First-principles data

crystal; symmetry; case; method; remark; result; lab value
orthorhombic indium vanadate; -; -; AM05; -; atomic volume 13.7 Å³/atom; volume = 13.53 Å³/atom (diffraction)
monoclinic ordered Sn0.5Si0.5SSe; No. 5; -; LDA; -; heat of formation -0.45 eV per atom; -
ZrTe2; R-3m; +1.2% uniaxial strain along [11-20]; HSE06+D3(BJ); -; computed band gap 0.00 eV; -
triclinic ordered CuHgScTe0.5S2.5; No. 1; -; PBEsol; -; lowest q = 0 optical phonon frequency ν_opt (minus sign if imaginary) 27.60 1/cm; -
ZrAl3; R-3m; -; PBEsol; -; bulk modulus K 109 GPa; -
rhombohedral Ca-Mg-Cu compound Ca2Mg3Cu; No. 166; -; PBEsol; -; "lowest q = 0 optical phonon frequency ν_opt (minus sign if imaginary) 60.65 1/cm; phonon-limited in-plane resistivity ρ_ab at room temperature 14.57 μΩ cm; ρ_ph(300 K) along c 15.47 μΩ cm; electron-phonon coupling parameter 0.317; electron mean free path (EMFP) at room temperature 9.647 nm"; -
tetragonal Mg-Au-Sn compound MgAu2Sn; No. 123; -; LDA; doubtful; average electron speed at the Fermi level 11.55 10⁵ m/s; -
tetragonal lithium tetraiodoaluminate; No. 82; -0.5% biaxial strain in the (100) plane; PBEsol; -; "energy difference ΔE with respect to the unstrained lattice 0.078 meV atom⁻¹; average of the two in-plane principal stresses (tension taken as positive) -0.066 GPa"; -
hexagonal cesium cadmium phosphide CsCdP; No. 194; -; GAM; -; "directional harmonic mean hole mass ⟨1/m_h*⟩⁻¹ 0.095 m₀; shear modulus (VRH average) 16.08 GPa; VRH-averaged elastic modulus E 39.58 GPa; elastic constant C11 63.06 GPa; elastic constant C12 20.20 GPa"; -
trigonal magnesium gallium tin oxide MgGa2SnO6; No. 164; -; r2SCAN+rVV10; -; average electron effective mass 0.31 m₀; -
LiSrRhF6; P312; -; HISS; -; bulk modulus K 62 GPa; -
BaGa2Te4; Cccm; -; HSE06; -; heat of formation -0.95 eV per atom; -